Computed values

[DFT (r2SCAN)] tetragonal ThGeO4 (thorium orthogermanate) in I41/a: volume = 12.8 Å³ per atom [observed: ThGeO4 (I41/amd): volume 14.24 Å³/atom (diffraction)]
[DFT (PBE)] trigonal LiCoTe2 in P-3m1: net moment = 0.00 μB per atom
[DFT (r2SCAN)] trigonal CaRuBeH6 in P3m1: net moment = 0.00 μB per atom
[DFT (r2SCAN)] monoclinic Sr(PF6)F in P21/c: volume = 13.1 Å³ per atom
[hybrid DFT (HSE06)] orthorhombic MgGa2Ge2O8 in Cmce: volume = 10.4 Å³ per atom
[the Wannier-Mott model (on r2SCAN's masses and permittivity)] hexagonal NaSnAs in P63mc: radius of the exciton by the Wannier-Mott model = 78.0 Å, binding energy of the exciton by the Wannier-Mott model = 0.009 eV
[r2SCAN+rVV10] monoclinic (HF)2(OF2) in Cm: net moment = 0.00 μB per atom
[DFT (PBEsol)] TaSbAs in C2/m: rise of pressure for each kelvin at fixed volume and 300 K by PBEsol = 2.71 MPa/K, absolute value of the mean linear thermal expansion at 300 K by PBEsol = 7.5 10⁻⁶/K
[DFT (r2SCAN)] defect chalcopyrite cadmium indium telluride: calculated band gap = 1.35 eV [observed: band gap 1.27 eV (optical absorption)]
[DFT (r2SCAN)] HfZrO4 in P21/c: density = 8.27 g/cm³, energy above competing phases = 15 meV/atom, cohesive energy = 7.66 eV/atom
[DFT (r2SCAN)] rhombohedral LiSn(CN2)N in R3m: calculated least direct gap = 2.96 eV
[r2SCAN+D4] monoclinic YAsS in C2/m: energy of formation = -1.82 eV per atom